Computed values

With GGA-PBE, we obtain for LaAu3 (No. 225) a density of 13.34 g/cm³, a ⟨d_NN⟩ of 3.090 angstrom, a unit-cell edge length a of 7.136 angstrom and an average distance from the Au site to its 8 nearest neighbors of 3.090 angstrom.
Calculations on ordered SrCo2As0.5Sb1.5 (No. 38) with GGA-PBE yield a net magnetization of 0.3 μB/atom.
Measurements on unstrained MgSiO3 (R-3) find a highest zone-centre phonon of 802 cm⁻¹ (powder, 293 K, Raman spectroscopy). With PET-OMat-S (machine-learned potential), we obtain for akimotoite (MgSiO3) (R-3) (+2% uniaxial strain along [0001], other dimensions held) (remark: without LO-TO splitting) a highest-frequency Γ mode without LO–TO splitting of 744 cm⁻¹.
Calculations on TiMo (Cmmm) with r2SCAN meta-GGA yield a DOS near E_F (about ±0.2 eV) of 1.147 states/eV per atom and an avg. Fermi velocity v_F of 4.514 10⁵ m/s.
Calculations on AuInO (No. 67) with PBE+D4 yield a DOS near E_F (about ±0.2 eV) of 0.077 states/eV per atom.
With GGA-PBE, we obtain for ordered AlAs0.5Sb0.5 (No. 115) a calculated direct gap E_g,dir of 0.706 eV.
Calculations on Lu2YLaO6 (No. 155) (constrained to the LaYSc2O6 lattice) with GGA-PBEsol yield a calculated direct gap E_g,dir of 3.407 eV.
Calculations on TaNbCSi (No. 25) with MACE-MPA-0 (machine-learned potential) yield an average volume per atom of 15 Å³ per atom.
Calculations on ordered TaWGe1.5Si2.5 (No. 6) (uniaxial [001] strain of +3.6%) with PET-OMAD-S (machine-learned potential) yield an E(ε) − E(0) of 19.04 meV per atom and a uniaxial stress (+ tensile, − compressive) of 11.15 GPa.
With GGA-PBEsol, we obtain for Hf4CN3 (No. 221) (biaxially strained by -0.5% in the (001) plane) an average volume per atom of 12 Å³ per atom.
With GGA-PBE, we obtain for ordered Fe3Ge0.5Si0.5 (No. 123) (biaxially strained by +1% in the (001) plane) an average volume per atom of 12 Å³ per atom.
Calculations on Bi2Tl (No. 191) with vdW-DF-cx (remark: without LO-TO splitting) yield a highest-frequency Γ mode without LO–TO splitting of 78 cm⁻¹.
As measured, SiO2 (amorphous) has an electron mass of 0.5 m_e (film, tunnelling effective mass, thermally grown thin oxide, Fowler-Nordheim tunnelling). Calculations on α-quartz SiO2 (P3121) (+0.75% biaxial strain in the (0001) plane) with GGA-PBE yield an electron effective mass of 0.50 m0.
With MACE-MPA-0 (machine-learned potential), we obtain for ordered Hf0.5Ti0.5O2 (No. 115) an average volume per atom of 11 Å³ per atom.
Calculations on a two-dimensional crystal of GeBi2Te4 with MS2 (remark: doubtful) yield a CBM depth below vacuum of 4.4 eV.
Calculations on cubic perovskite rubidium zinc fluoride (No. 221) with HSE06@PBE yield a calculated direct gap E_g,dir of 7.060 eV.